Simulation summary

We ran r²SCAN on Bi_Sn in ordered Sn0.25Ge0.75 (P-6m2) (12.5% Bi) and found that its unit-cell edge length a is 4.194 Å, its c is 13.73 Å, its mean distance between the dopant and its 4 nearest neighbours is 2.783 Å and its atomic volume change ΔΩ/Ω0 is 1.282 %. We ran PBE+D3(BJ) on beta-InSe (P63/mmc) and found that its unit-cell edge length a is 4.039 Å, its c is 16.73 Å, its ρ is 5.447 g/cc, its ⟨dNN⟩ is 2.663 Å and its average layer-to-layer distance is 8.364 Å. Experimentally, InSe (P63/mmc) has a = 4, c = 16.62 Å (powder, X-ray diffraction) and a density of 5.55 g/cm³ (hexagonal). We ran r²SCAN on O_N in w-BN (P63mc) (1 in 18) and found that its unit-cell edge length a is 2.553 Å, its c is 4.218 Å, its mean distance between the dopant and its 4 nearest neighbours is 1.671 Å and its atomic volume change ΔΩ/Ω0 is 0.642 %. We ran GGA-PBEsol on Zr_In (site 3 of 3) in ordered In1.5Ga0.5O3 (R3) (1 in 12) and found that its unit-cell edge length a is 5.410 Å, its c is 14.28 Å, its mean distance between the dopant and its 6 nearest neighbours is 2.126 Å and its atomic volume change ΔΩ/Ω0 is 1.031 %. We ran r²SCAN on N_C (site 2 of 6) in Al2Ta7TiC6 (P3m1) (5.56% N) and found that its unit-cell edge length a is 3.119 Å, its c is 24.14 Å, its mean distance between the dopant and its 6 nearest neighbours is 2.214 Å and its atomic volume change ΔΩ/Ω0 is -0.094 %. We ran PBE+D3(BJ) on ordered VOCl0.5Br0.5 (Pmm2) and found that its unit-cell edge length a is 3.369 Å, its lattice constant b is 3.757 Å, its c is 8.016 Å, its ρ is 4.079 g/cc, its ⟨dNN⟩ is 2.108 Å and its average layer-to-layer distance is 8.016 Å. We ran GGA-PBEsol on Ga2BaAs2 (P21/c) and found that its unit-cell edge length a is 7.449 Å, its lattice constant b is 9.872 Å, its c is 7.638 Å, its ρ is 5.594 g/cc, its ⟨dNN⟩ is 2.663 Å and its interaxial angle β in the conventional cell is 115.6 degrees. Experimentally, it has a = 7.495 Å (single crystal, single-crystal X-ray diffraction, on the paper's own axes). Experimentally, Ga2BaAs2 (phase not stated) has a density of 5.53 g/cm³ (200 K, calculated from X-ray cell). We ran GGA-PBEsol on Zn_In in ordered In0.75Ga0.25N (P-43m) (1 in 12) and found that its unit-cell edge length a is 4.830 Å, its mean distance between the dopant and its 4 nearest neighbours is 2.042 Å and its atomic volume change ΔΩ/Ω0 is -1.646 %. We ran r²SCAN on Cl_Te in maslovite (BiPtTe) (1 in 8) and found that its unit-cell edge length a is 6.722 Å, its mean distance between the dopant and its 4 nearest neighbours is 2.863 Å and its atomic volume change ΔΩ/Ω0 is -0.126 %. When NiPd2RuGe2 (P-4m2) is calculated with GGA-PBEsol, the unit-cell edge length a is 3.633 Å, the c is 6.412 Å, the ρ is 10.16 g/cc, the ⟨dNN⟩ is 2.426 Å and the shortest interatomic distance d_min is 2.420 Å. When Nb_Sn (site 1 of 2) in ordered Mg0.5Cd0.5SnO3 (R3) (1 in 8) is calculated with r²SCAN, the unit-cell edge length a is 5.401 Å, the c is 14.42 Å, the mean distance between the dopant and its 6 nearest neighbours is 2.024 Å and the atomic volume change ΔΩ/Ω0 is 0.546 %. We ran PBE+D3(BJ) on F_O in SnO (Pmn21) (under -0.5% of biaxial strain in the (010) plane, 25% F) and found that its unit-cell edge length a is 3.334 Å, its lattice constant b is 5.678 Å, its c is 3.848 Å, its mean distance between the dopant and its 3 nearest neighbours is 2.422 Å and its atomic volume change ΔΩ/Ω0 is -1.040 %.